Computed values

HSE06@PBE predicts that Li$_4$GeCS$_6$ (Cm) has a calculated band gap of 2.26 eV.
DFT-r2SCAN gives MoFeGa (I4mm) (remark: doubtful) a density of states within about 0.2 eV of the Fermi level of 0.696 states/eV per atom and a mean Fermi velocity of 3.138 10⁵ m/s.
DFT (LDA) predicts that Ge$_2$VSbTe$_5$ (P3m1) has a density of states within about 0.2 eV of the Fermi level of 0.452 states/eV per atom, a spin polarisation near the Fermi level of 91.21 % and a largest spin moment on one atom of 2.081 μB.
DFT-r2SCAN gives ordered CsSnCl$_{1.5}$Br$_{1.5}$ (Pmm2) a mean electron mass of 0.25 electron masses.
DFT-PBEsol gives K$_2$PtC$_2$ (P-3m1) (ε$_{biax}$ = +3% in the (11-20) plane) a volume of 24.1 Å³ per atom.
DFT-PBE gives ordered Ba$_{0.5}$Sr$_{0.5}$ZrO$_3$ (P4/mmm) (ε$_{biax}$ = +0.75% in the (001) plane) a calculated band gap of 3.22 eV.
DFT-PBE gives ordered BaTiSe$_{1.5}$Te$_{1.5}$ (P-6m2) a density of 5.538 g/cm³, a mean distance to the nearest neighbour of 2.861 Å, a lattice constant a of 7.406 Å, a lattice constant c of 6.249 Å and a mean distance from the Ti site to its 8 nearest neighbours of 2.790 Å.
DFT-PBEsol predicts that YGa2AlN4 (Pm) has a lowest optical phonon at the zone centre (negative if imaginary) of 117.9 cm⁻¹.
DFT-HSE06 predicts that TiO$_2$ (titanium(IV) oxide) (P4$_2$/nmc) (lattice parameters set to HfO$_2$ values) has a calculated band gap of 3.12 eV. In experiments on unstrained TiO2 (anatase, I41/amd), the band gap is 3.2 eV.
DFT-r2SCAN gives Au$_4$OS (P-43m) (remark: without LO-TO splitting) a top optical phonon of 537 cm⁻¹.
PBE+D3(BJ) predicts that WSeTe (P6$_3$mc) (uniaxial [11-20] strain of +2%) has a volume of 22.2 Å³ per atom.
PBE0@PBE predicts that Mg$_3$N$_2$O$_8$ (P2$_1$/c) (uniaxial [001] strain of +2%, laterally clamped) has a calculated smallest direct gap of 7.792 eV.